When GaCo<sub>2</sub>Ge (space group Fm-3m, No. 225) (+3% biaxial strain in the (001) plane) is calculated with rev-vdW-DF2, the density of states within about 0.2 eV of the Fermi energy is 0.506 states/eV per atom, the mean magnitude of the group velocity on the Fermi surface is 3.755 10⁵ m/s, the spin polarisation in the vicinity of the Fermi level is 19.23 %, the max. atomic spin moment m<sub>s</sub> is 0.636 μB, the strain-induced change in total energy is 14.70 meV/atom and the average in-plane stress (tensile positive) is 6.525 GPa.
When PbAgF<sub>6</sub> (space group P-1, No. 2) (on the lattice of AgSnF6) is calculated with DFT-HSE06, the density of states within about 0.2 eV of the Fermi energy is 0.366 states/eV per atom.
We ran r2SCAN+rVV10 on β-tungsten monoboride (space group Cmcm, No. 63) (+2.4% uniaxial strain along [010], other dimensions held) and found that its density of states within about 0.2 eV of the Fermi energy is 0.396 states/eV per atom and its mean magnitude of the group velocity on the Fermi surface is 6.758 10⁵ m/s.
We ran rSCAN on Cr3Si-type Nb<sub>3</sub>Sb (at 8 GPa) (remark: doubtful) and found that its density of states within about 0.2 eV of the Fermi energy is 0.484 states/eV per atom.
We ran DFT-HSE06 on SnGaCa<sub>2</sub> (space group Amm2, No. 38) and found that its density of states within about 0.2 eV of the Fermi energy is 0.227 states/eV per atom and its mean magnitude of the group velocity on the Fermi surface is 5.906 10⁵ m/s.
When LaAl<sub>2</sub>Ca (space group Fm-3m, No. 225) is calculated with DFT-r2SCAN, the density of states within about 0.2 eV of the Fermi energy is 0.648 states/eV per atom, the mean magnitude of the group velocity on the Fermi surface is 4.927 10⁵ m/s, the Hill-averaged shear modulus G<sub>H</sub> is 30.12 GPa, the E<sub>Hill</sub> is 74.03 GPa, the c<sub>11</sub> is 63.33 GPa and the c<sub>12</sub> is 36.59 GPa.
When AlCuPt (space group Imm2, No. 44) is calculated with DFT-r2SCAN, the density of states within about 0.2 eV of the Fermi energy is 0.272 states/eV per atom, the mean magnitude of the group velocity on the Fermi surface is 9.768 10⁵ m/s, the polarization-averaged intraband plasma energy is 7.309 eV and the ⟨ρλ⟩ (orientational average) is 9.406 10⁻¹⁶ Ω m².
We ran DFT-HSE06 on AgRuLa<sub>2</sub>C (space group P4/mmm, No. 123) and found that its density of states within about 0.2 eV of the Fermi energy is 0.406 states/eV per atom.
We ran DFT-HSE06 on Sn<sub>2</sub>Ag (space group P6<sub>3</sub>/mmc, No. 194) (on the lattice of AgIn2) and found that its density of states within about 0.2 eV of the Fermi energy is 0.364 states/eV per atom.
We ran DFT-HSE06 on Mo2N (space group P63/mmc) and found that its density of states within about 0.2 eV of the Fermi energy is 0.514 states/eV per atom.
When PdMoNb (space group P4/nmm, No. 129) is calculated with vdW-DF3-opt2, the density of states within about 0.2 eV of the Fermi energy is 0.708 states/eV per atom.
When Ga<sub>3</sub>ZnBa (space group I-4m2, No. 119) is calculated with optB86b-vdW, the density of states within about 0.2 eV of the Fermi energy is 0.355 states/eV per atom.
When SnNb<sub>4</sub>C<sub>2</sub>P (space group P-6m2, No. 187) is calculated with SCAN, the density of states within about 0.2 eV of the Fermi energy is 0.421 states/eV per atom.
When Sn<sub>2</sub>TiSe<sub>6</sub> (space group C2/m, No. 12) (-2.4% uniaxial strain along [010]) is calculated with r2SCAN+rVV10, the density of states within about 0.2 eV of the Fermi energy is 0.158 states/eV per atom.
We ran DFT-HSE06 on Sn<sub>2</sub>Ag<sub>2</sub>Ba (space group I4/mmm, No. 139) and found that its density of states within about 0.2 eV of the Fermi energy is 0.339 states/eV per atom.
We ran DFT-r2SCAN on Al<sub>3</sub>Cu<sub>3</sub>NbTa (space group P4mm, No. 99) (-1.5% biaxial strain in the (001) plane) and found that its density of states within about 0.2 eV of the Fermi energy is 0.475 states/eV per atom, its strain-induced change in total energy is 4.588 meV/atom and its average in-plane stress (tensile positive) is -3.466 GPa.
We ran optB88-vdW on epsilon-SnCu<sub>3</sub> (space group Pmmn, No. 59) and found that its density of states within about 0.2 eV of the Fermi energy is 0.263 states/eV per atom.
We ran r2SCAN+SOC on TaSiP (space group P4/nmm, No. 129) and found that its density of states within about 0.2 eV of the Fermi energy is 0.220 states/eV per atom.
When ordered Hf<sub>1.5</sub>Zr<sub>0.5</sub>CN (space group Cmmm, No. 65) is calculated with DFT-r2SCAN, the density of states within about 0.2 eV of the Fermi energy is 0.221 states/eV per atom.
We ran rev-vdW-DF2 on AlTiHf<sub>2</sub> (space group P4/mmm, No. 123) and found that its density of states within about 0.2 eV of the Fermi energy is 0.864 states/eV per atom and its mean magnitude of the group velocity on the Fermi surface is 2.314 10⁵ m/s.
When RhNbZr<sub>2</sub> (space group P4/mmm, No. 123) (on the lattice of Zr2NbAu) is calculated with SCAN, the density of states within about 0.2 eV of the Fermi energy is 1.119 states/eV per atom and the mean magnitude of the group velocity on the Fermi surface is 3.521 10⁵ m/s.
When Al<sub>2</sub>Rh<sub>6</sub>B (space group Fm-3m, No. 225) is calculated with TM, the density of states within about 0.2 eV of the Fermi energy is 0.707 states/eV per atom.
We ran DFT-PBEsol on NiRhIrHf (space group Pmmm, No. 47) and found that its density of states within about 0.2 eV of the Fermi energy is 0.886 states/eV per atom, its mean magnitude of the group velocity on the Fermi surface is 3.532 10⁵ m/s, its Hill-averaged shear modulus G<sub>H</sub> is 123.0 GPa, its E<sub>Hill</sub> is 316.7 GPa, its polarization-averaged intraband plasma energy is 5.175 eV and its ⟨ρλ⟩ (orientational average) is 8.315 10⁻¹⁶ Ω m².
We ran DFT-r2SCAN on TiMn2Ga (space group Fm-3m) (-1.2% biaxial strain in the (001) plane) (remark: doubtful) and found that its density of states within about 0.2 eV of the Fermi energy is 0.722 states/eV per atom, its mean magnitude of the group velocity on the Fermi surface is 4.067 10⁵ m/s, its spin polarisation in the vicinity of the Fermi level is -25.33 %, its max. atomic spin moment m<sub>s</sub> is 3.215 μB, its strain-induced change in total energy is 1.638 meV/atom and its average in-plane stress (tensile positive) is -1.411 GPa.
When La<sub>4</sub>PAsBiSb (space group P2/m, No. 10) is calculated with SOGGA, the density of states within about 0.2 eV of the Fermi energy is 0.192 states/eV per atom.
We ran DFT-r2SCAN on Mo<sub>2</sub>VB<sub>2</sub> (space group P4/mbm, No. 127) and found that its density of states within about 0.2 eV of the Fermi energy is 0.464 states/eV per atom.
When Zn<sub>3</sub>Cu<sub>2</sub>Ca (space group P6/mmm, No. 191) is calculated with vdW-DF2, the density of states within about 0.2 eV of the Fermi energy is 0.450 states/eV per atom.
We ran DFT-r2SCAN on TiYGe (space group P4/nmm, No. 129) and found that its density of states within about 0.2 eV of the Fermi energy is 0.932 states/eV per atom.
When PdPtNb<sub>2</sub> (space group I4/mmm, No. 139) (on the lattice of Nb2PtNi) is calculated with DFT (LDA), the density of states within about 0.2 eV of the Fermi energy is 0.609 states/eV per atom and the mean magnitude of the group velocity on the Fermi surface is 6.008 10⁵ m/s.
We ran LAK on L21 FeCo<sub>2</sub>Si (-3.6% uniaxial strain along [001], other dimensions held) and found that its density of states within about 0.2 eV of the Fermi energy is 0.149 states/eV per atom, its spin polarisation in the vicinity of the Fermi level is 81.48 % and its max. atomic spin moment m<sub>s</sub> is 3.102 μB. Experimentally, unstrained FeCo2Si (L2_1 full Heusler, Fm-3m) has an ordered moment of 2.6 μB (for Fe, 300 K, XMCD at L2).
When TaO (space group R-3m) (on the lattice of VO) is calculated with LDA+SOC, the density of states within about 0.2 eV of the Fermi energy is 0.320 states/eV per atom and the mean magnitude of the group velocity on the Fermi surface is 9.995 10⁵ m/s.
We ran MS2 on C15 Co<sub>2</sub>Zr (space group Fd-3m, No. 227) (+1.6% uniaxial strain along [001], other dimensions held) and found that its density of states within about 0.2 eV of the Fermi energy is 1.273 states/eV per atom, its strain-induced change in total energy is 3.180 meV/atom and its uniaxial stress σ (positive in tension) is 4.822 GPa.